Simulation summary

[DFT (PBE)] HgIn in #166: lattice parameter a = 3.683 Å, c lattice constant = 13.96 Å, density = 9.579 g/cm3, average nearest-neighbour interatomic distance = 3.153 Å, d_min(In–first shell) = 3.153 Å, maximum distance from In to its first-shell neighbors = 3.153 Å [measured: a = 3.572, c = 13.168 Å (diffraction)]
[DFT (PBEsol)] bismuth oxyselenide in #139, [001] axis strained uniaxially by -3%: lattice parameter a = 3.899 Å, c lattice constant = 11.78 Å, density = 9.804 g/cm3, average nearest-neighbour interatomic distance = 2.497 Å, d_min(O–first shell) = 2.311 Å, maximum distance from O to its first-shell neighbors = 2.311 Å [measured: unstrained Bi2O2Se (I4/mmm): a = 3.891, c = 12.21 Å (quoted from Boller 1973)]
[DFT (PBEsol)] hexagonal diamond silicon in #194, +1.2% (0001) biaxial strain: lattice parameter a = 3.872 Å, c lattice constant = 6.300 Å, density = 2.280 g/cm3, average nearest-neighbour interatomic distance = 2.368 Å, d_min(Si–first shell) = 2.368 Å, maximum distance from Si to its first-shell neighbors = 2.370 Å [measured: unstrained Si (amorphous): density 2.3 g/cm³ (298 K); unstrained Si (δ-Si, α-La type, P63/mmc): a = 3.8, c = 6.28 Å (decompressed from β-Si)]
[DFT (PBE)] ZrMoC2 in R-3m, at 9 GPa: lattice parameter a = 3.161 Å, c lattice constant = 15.53 Å, density = 7.827 g/cm3, average nearest-neighbour interatomic distance = 2.215 Å, average Zr-site bond length (6 nearest neighbors) = 2.285 Å
[DFT (PBE)] CsYCdSe3 in #63, -1% (010) biaxial strain: lattice parameter a = 4.259 Å, lattice parameter b = 16.46 Å, c lattice constant = 11.10 Å, density = 4.877 g/cm3, average nearest-neighbour interatomic distance = 2.859 Å, d_min(Cd–first shell) = 2.615 Å [measured: CsYCdSe3 (Cmcm): a = 4.239, b = 15.819, c = 11.064 Å (153 K, diffraction, on the paper's own axes); unstrained CsYCdSe3 (orthorhombic, Cmcm): density 5.114 g/cm³ (153 K, calculated from X-ray cell)]
[DFT (PBEsol)] CaCuOS in #47: lattice parameter a = 3.634 Å, lattice parameter b = 4.010 Å, c lattice constant = 4.395 Å, density = 3.933 g/cm3, average nearest-neighbour interatomic distance = 2.228 Å
[DFT (PBEsol)] GaAlAsSb in #160: lattice parameter a = 4.188 Å, c lattice constant = 20.54 Å, density = 4.685 g/cm3, average nearest-neighbour interatomic distance = 2.517 Å
[DFT (PBEsol)] KLaHf2O6 in Amm2, at 2 GPa: lattice parameter a = 8.195 Å, lattice parameter b = 5.724 Å, c lattice constant = 5.742 Å, density = 7.781 g/cm3, average nearest-neighbour interatomic distance = 2.173 Å, d_min(O–first shell) = 2.025 Å
[DFT (PBEsol)] Ga2NP in #156, -3% (0001) biaxial strain: lattice parameter a = 3.408 Å, c lattice constant = 17.62 Å, density = 5.182 g/cm3, average nearest-neighbour interatomic distance = 2.073 Å, d_min(P–first shell) = 2.224 Å, maximum distance from P to its first-shell neighbors = 2.360 Å
[r2SCAN meta-GGA] In4YSc3N8 in #156, -3% (11-20) biaxial strain: lattice parameter a = 3.556 Å, c lattice constant = 21.25 Å, density = 5.499 g/cm3, average nearest-neighbour interatomic distance = 2.125 Å, d_min(Y–first shell) = 2.172 Å, maximum distance from Y to its first-shell neighbors = 2.321 Å
[DFT (PBEsol)] anti-CdCl2-type cesium monoxide: lattice parameter a = 4.125 Å, c lattice constant = 20.65 Å, density = 4.613 g/cm3, average nearest-neighbour interatomic distance = 2.821 Å, d_min(O–first shell) = 2.821 Å, maximum distance from O to its first-shell neighbors = 2.821 Å [measured: a = 4.28 Å (C19 (CdCl2 type)), density 4.65 g/cm³ (hexagonal, 298 K)]
[DFT (PBEsol)] Ba3SnS4 in #221: lattice parameter a = 6.229 Å, density = 4.527 g/cm3, average nearest-neighbour interatomic distance = 3.115 Å